DFT results

Calculations on Tb5YN4 in P-3m1 with DFT-r2SCAN yield a volume of 19 Å³ per atom.
Experimentally, CaWO4 (I41/a) has a volume of 13.03 Å³/atom (diffraction). Calculations on tetragonal calcium tungsten oxide CaWO4 in I41/amd, #141 with r2SCAN0 yield a volume of 15 Å³ per atom.
Calculations on tetragonal gallium tin telluride Ga8Sn3Te17 in P4, #75 with r2SCAN+rVV10 yield a volume of 32 Å³ per atom.
With DFT-r2SCAN, we obtain for L10 FePd in P4/mmm, #123 a volume of 14 Å³ per atom.
Calculations on FeIr8 in I4/mmm with DFT-r2SCAN yield a volume of 14 Å³ per atom.
With DFT-r2SCAN, we obtain for Be6SiO8 in Cmc21 a volume of 8 Å³ per atom.
Calculations on rhombohedral yttrium zirconium tungsten nitride Y7ZrW4N16 in R-3m, #166 with DFT-r2SCAN yield a volume of 14 Å³ per atom.
With DFT-r2SCAN, we obtain for Li2CaN in P3m1 a volume of 18 Å³ per atom.